DFT results

When intermetallic HfRh2 (Cmmm) is calculated with r2SCAN meta-GGA, the E_f is -0.88 eV atom⁻¹. We ran r2SCAN meta-GGA on intermetallic Sr2Au5Zn5 (Cmmm) and found that its E_f is -0.47 eV atom⁻¹. We ran HSE06+D3 on Ga2S3 (R-3m) and found that its E_f is -0.69 eV atom⁻¹. Experiment gives Ga2S3 (Cc) a formation enthalpy of -1.07 eV/atom (298 K). When pyrite-type CdS2 is calculated with HSE06 hybrid DFT, the E_f is -0.43 eV atom⁻¹. When the erbium ruthenium silicide Er2Ru3Si5 (Ibam) is calculated with r2SCAN meta-GGA, the E_f is -0.89 eV atom⁻¹. We ran PBE0 on inverse perovskite Sr3GeO (Pnma) and found that its E_f is -1.49 eV atom⁻¹. When P8Te3 (R-3m) is calculated with r2SCAN+D4, the E_f is 0.22 eV atom⁻¹. When InVO4 (indium vanadate) (Cmcm) is calculated with r2SCAN meta-GGA, the E_f is -2.29 eV atom⁻¹. When the palladium telluride Pd20Te7 (R-3) is calculated with r2SCAN+rVV10, the E_f is -0.29 eV atom⁻¹. When BaPbTeO6 (P312) is calculated with r2SCAN meta-GGA, the E_f is -1.65 eV atom⁻¹. We ran rev-vdW-DF2 on NaBi3O4Cl2 (Amm2) and found that its E_f is -1.50 eV atom⁻¹. When Co2AlB2 (Cmmm) is calculated with r2SCAN meta-GGA, the E_f is -0.26 eV atom⁻¹. We ran r2SCAN meta-GGA on intermetallic Co5Ga6 (Immm) and found that its E_f is -0.18 eV atom⁻¹. When HgZnGe2As4 (I-4) is calculated with HSE06+D3, the E_f is -0.08 eV atom⁻¹. We ran r2SCAN+rVV10 on In2GeTe6 (C2/c) and found that its E_f is -0.15 eV atom⁻¹. When MgCrSi4O10 (P4/ncc) is calculated with r2SCAN+U, the E_f is -2.94 eV atom⁻¹. We ran r2SCAN+rVV10 on orthorhombic distrontium silicide (Pnma) and found that its E_f is -0.48 eV atom⁻¹. Experiment gives it a formation enthalpy of -119.1 kJ/mol (powder, 298 K, Knudsen effusion mass spectrometry and weight loss). When K4GaAl2Si3O12Br (Cc) is calculated with r2SCAN meta-GGA, the E_f is -2.78 eV atom⁻¹. We ran r2SCAN meta-GGA on intermetallic Fe3Ni13 (P4/mmm) and found that its E_f is -0.09 eV atom⁻¹. We ran r2SCAN+rVV10 on intermetallic SnBi (I-4m2) and found that its E_f is 0.09 eV atom⁻¹. We ran r2SCAN+U on SrBiFeTiO6 (R3) and found that its E_f is -2.48 eV atom⁻¹. When AsSeS (C2/m) is calculated with vdW-DF-cx, the E_f is -0.05 eV atom⁻¹. When MoO3 (molybdenum trioxide) (Pbcn) is calculated with HSE06 hybrid DFT, the E_f is -1.88 eV atom⁻¹. In experiments on MoO3 (MoO3 type, Pnma), the formation enthalpy is -745.6 kJ/mol (298 K). We ran HSE06 hybrid DFT on the yttrium platinum carbide Y6Pt2C (C2/m) and found that its E_f is -0.74 eV atom⁻¹. We ran r2SCAN meta-GGA on the yttrium nickel germanide Y4Ni3Ge (Pmm2) and found that its E_f is -0.53 eV atom⁻¹. We ran r2SCAN meta-GGA on intermetallic Y5Ag2Bi (I4/mcm) and found that its E_f is -0.44 eV atom⁻¹. We ran r2SCAN meta-GGA on AlSiCN (Pmn2_1) and found that its E_f is -0.91 eV atom⁻¹. We ran r2SCAN meta-GGA on Ta3Al2C (P4132) and found that its E_f is -0.53 eV atom⁻¹. We ran HSE06+D3 on α-cadmium chromate and found that its E_f is -1.40 eV atom⁻¹. When RbCaIBr2 (P4mm) is calculated with r2SCAN+rVV10, the E_f is -2.04 eV atom⁻¹. We ran r2SCAN+U on the yttrium silver chromium oxide YAgCr2O8 (I-4) and found that its E_f is -2.02 eV atom⁻¹. We ran r2SCAN meta-GGA on intermetallic Rh2Pt5 (C2/m) and found that its E_f is -0.02 eV atom⁻¹.